Calculated properties

orthorhombic GaPd2 [Pnma, #62] was studied in LDA, where its formation energy equals -0.67 eV/atom. As measured, GaPd2 (Pnma) has a formation enthalpy of -193.2 kJ/mol (powder, direct synthesis calorimetry). Within r2SCAN+rVV10, trigonal HgI2 (mercury(II) iodide) [P-3m1, #164] is found to have a formation energy of -0.29 eV/atom. Experimentally, HgI2 (α (red, tetragonal), P42/nmc) has a formation enthalpy of -105.4 kJ/mol (298.15 K). Within PBEsol, rhombohedral ThLaP2 [R-3m, #166] is found to have a formation energy of -1.59 eV/atom. rhombohedral Sn2GeBr6 [R-3m, #166] was studied in r2SCAN+rVV10, where its formation energy equals -0.69 eV/atom. Within r2SCAN+rVV10, orthorhombic TaOF3 (tantalum oxytrifluoride) [Cmcm, #63] is found to have a formation energy of -3.45 eV/atom. ScMg7 [R-3m] was studied in r2SCAN, where its formation energy equals 0.00 eV/atom. Within r2SCAN, cubic RhCa2H6 [Fm-3m, #225] is found to have a formation energy of -0.65 eV/atom. VOsSb [F-43m] was studied in r2SCAN, where its formation energy equals -0.18 eV/atom.